When VCo4Ni3Si4 [Pm] is calculated with GGA-PBEsol, the calculated band gap is 0.00 eV.

When SnSiC2 [P3m1] is calculated with HSE06 hybrid DFT, the calculated band gap is 1.92 eV.

We ran optB88-vdW on trigonal C1 N2 Pb1 Ti2 [P3m1] (in the Ti$_2$NiCN$_2$ lattice) and found that its calculated band gap is 0.00 eV.

We ran TPSS on kappa-Fe$_3$AlC and found that its calculated band gap is 0.00 eV.

We ran DFT-LDA on trigonal Mg3 S1 Se2 [P3m1] and found that its calculated band gap is 2.44 eV.

We ran BLYP on 15R-zinc sulfide (sheared by +3.38% between the [1-100] and [0001] axes) and found that its calculated band gap is 1.90 eV. Experiment gives unstrained ZnS (phase not stated) a band gap of 3.66 eV (direct, bulk).

When Cd4S3Se [P3m1] is calculated with AM05, the calculated band gap is 0.73 eV.

We ran HSE03 on tetragonal Co1 Li1 Nb1 O4 [P4$_3$22] and found that its calculated band gap is 2.80 eV.

We ran DFT-LDA on trigonal B2 C1 S1 [P3m1] (remark: doubtful: it relaxed to a cell whose proportions differ from the given one's by over 8%) and found that its calculated band gap is 0.66 eV.

We ran GGA-PBEsol on trigonal ordered Sc$_{0.5}$In$_{0.25}$Al$_{0.25}$N [P3m1] and found that its calculated band gap is 1.61 eV.

When rutile-type silica (+4.5% [110] uniaxial strain) is calculated with PBE0@PBE, the calculated band gap is 7.80 eV. Measurements on unstrained SiO2 (P42/mnm) find an optical gap of 8.75 eV (single crystal, 290 K, optical absorption threshold).

We ran HSE06 hybrid DFT on tetragonal O5 Se2 Si2 Y2 [I4/mmm] (under an applied pressure of 4 GPa) and found that its calculated band gap is 1.61 eV.

We ran HSE06@PBE on tetragonal ordered Ba$_{0.5}$Sr$_{0.5}$F$_2$ [P4/nmm] (+1% (001) biaxial strain) and found that its calculated band gap is 8.81 eV.

We ran r2SCAN meta-GGA on cubic diamond (carbon) (+1.2% (001) biaxial strain) and found that its calculated band gap is 3.83 eV. When unstrained C (diamond, Fd-3m) is measured, the band gap is 5.5 eV.

We ran HSE06@PBE on cubic Al1 O2 Tl1 [Fd-3m] and found that its calculated band gap is 3.50 eV.

We ran revPBE on rhombohedral ordered RuGe$_{0.25}$Si$_{0.75}$ [R3] (ε = +1.5% along [0001], all other strain components zero) and found that its calculated band gap is 0.17 eV.